First-principles data

| formula | symmetry | case | method | remark | result | measured |
|---|---|---|---|---|---|---|
| rhombohedral Sc2GeSe | R-3m | - | r²SCAN | - | minimum optical phonon frequency ω_min at the Γ point (imaginary modes negative) 146.7 cm^-1 | - |
| monoclinic ordered ZnSiP0.5As1.5 | C2 | (001) plane strained biaxially by +1% | DD-RSH-CAM | - | calculated band gap 1.8 eV | - |
| rhombohedral ordered Cs0.5K0.5Cl | R-3m | - | SCAN0 | - | calculated band gap 5.5 eV | - |
| Na2Li2CaP2 | R-3m | - | PET-OMAD-S (machine-learned potential) | - | formation enthalpy -0.7 eV/atom | - |
| orthorhombic Sr2ZnO3 | Immm | - | DFT-LDA | - | conduction-band effective mass 0.32 m0 | - |
| orthorhombic MgInNO | Pmc21 | - | DFT-LDA | without LO-TO splitting | highest Γ-point phonon frequency 598 cm^-1 | - |
| orthorhombic Ba2AlAu | Amm2 | - | r²SCAN+SOC | - | V/N 35 Å3/atom | - |
| orthorhombic TiMoN2 | Pnnm | - | GGA-PBEsol | without LO-TO splitting | highest Γ-point phonon frequency 647 cm^-1 | - |
| cubic WMnCrAl | F-43m | - | RPA@PBEsol | doubtful: it includes the strain energy of another functional's geometry | formation enthalpy -0.1 eV/atom | - |
| tetragonal Ti2Ru3PtAl2 | P4/mmm | - | DFT-LDA | - | V/N 14 Å3/atom | - |
| LaMo5 | P4/mmm | - | optB88-vdW | - | density of states within about 0.4 eV of the Fermi energy 1.087 states/eV per atom | - |
| tetragonal Cu2CdPbS4 | I-42m | - | PET-MAD-S 1.6 (machine-learned potential) | - | elastic tensor component C44 30.50 GPa; isotropic Poisson ratio (VRH) 0.353; longitudinal acoustic velocity (polycrystalline average) 4.221 km/s; transverse elastic wave velocity in the polycrystal 2.012 km/s; Debye characteristic temperature from elastic data 240.2 K | - |
| trigonal Pd2Mg3 | P-3m1 | - | HISS | without LO-TO splitting | highest Γ-point phonon frequency 274 cm^-1 | - |
| tetragonal ordered In0.2Al0.8Sb | I-4 | cell parameters taken from GaAl4Sb5 | HSE | - | calculated minimum vertical band gap 2.115 eV | - |
| CdCN2 | R-3m | +1% biaxial strain in the (0001) plane | GGA-PBEsol | - | static ε_r 12 | - |
| Sr4Mg2Sb3As | Cm | - | PET-OMat-S (machine-learned potential) | - | Hill-averaged shear modulus G_H 19.99 GPa; Hill Young's modulus E_H 50.05 GPa; maximum phonon frequency at Γ (simulation cell) 244.9 cm^-1; enthalpy of mixing ΔH_mix from the Cmc21 end members Sr2MgSb2 and Sr2MgAs2 3.351 meV atom⁻¹; isotropic Poisson ratio (VRH) 0.252; longitudinal acoustic velocity (polycrystalline average) 3.803 km/s | - |
| orthorhombic TaRuNiCu | Pmmm | (001) plane strained biaxially by -0.8% | MS0 | - | density of states within about 0.2 eV of the Fermi energy 0.229 states/eV per atom; average Fermi velocity 3.944 10⁵ m/s; E_strain 2.503 meV atom⁻¹; ⟨σ_∥⟩ (tension positive) -3.702 GPa | - |
| Cd2Hg2SeTe3 | P3m1 | - | PET-OMat-S (machine-learned potential) | - | minimum optical phonon frequency ω_min at the Γ point (imaginary modes negative) 20.20 cm^-1 | - |
| chalcopyrite-type ZnSiP2 | - | - | WC | doubtful: it includes the strain energy of another functional's geometry | formation enthalpy -0.3 eV/atom | formation enthalpy -123.9 kJ/mol |
| tetragonal In4AuCu | I422 | - | GGA-PBEsol | - | formation enthalpy -0.1 eV/atom | - |
| RbMg4Sb3 | P4/mmm | - | WC | - | calculated minimum vertical band gap 1.110 eV | - |
| tetragonal Rb3Cd2Cl7 | I4/mmm | - | SevenNet-0 (machine-learned potential) | - | elastic tensor component C44 4.56 GPa; isotropic Poisson ratio (VRH) 0.352; longitudinal acoustic velocity (polycrystalline average) 3.136 km/s; transverse elastic wave velocity in the polycrystal 1.499 km/s; Debye characteristic temperature from elastic data 159.0 K | - |
| Ga3AlP2As2 | Fmm2 | - | r²SCAN | - | formation enthalpy -0.5 eV/atom | - |
| monoclinic SiS2 | P21/c | - | r²SCAN | doubtful: it includes the strain energy of another functional's geometry | formation enthalpy -0.8 eV/atom | SiS2 (Ibam): formation enthalpy -250 kJ/mol, or -0.88 eV/atom (298 K, thermochemical tables) |
| monoclinic ordered La3As1.5P0.5 | Cm | - | HSE | - | V/N 33 Å3/atom | - |
| trigonal Cs2ZrCl6 | P-3m1 | +0.5% axial strain in the [1-100] direction | r²SCAN+D3(BJ)+SOC | - | E_strain 0.066 meV atom⁻¹; longitudinal stress in uniaxial tension (+) or compression (−) 0.139 GPa | - |
| CsTaO3 | Cmmm | - | SevenNet-l3i5 (machine-learned potential) | - | V/N 15 Å3/atom | - |
| tetragonal V4WRu | P4/mmm | - | GGA-PBEsol | - | density of states within about 0.4 eV of the Fermi energy 0.704 states/eV per atom; maximum phonon frequency at Γ (simulation cell) 339.2 cm^-1 | - |
| Ag2HgGeTe4 | I-4 | - | HSE | - | V/N 32 Å3/atom | - |
| monoclinic Au4AgIn | C2/m | +1.6% axial strain in the [001] direction | PET-OMAD-S (machine-learned potential) | - | V/N 18 Å3/atom | - |
| hexagonal Mg6Se5S | P-62m | - | GGA-PBEsol | - | static ε_r 15 | - |
| ScSi2TaO8 | I-4m2 | - | PET-OMAD-S (machine-learned potential) | - | V/N 10 Å3/atom | - |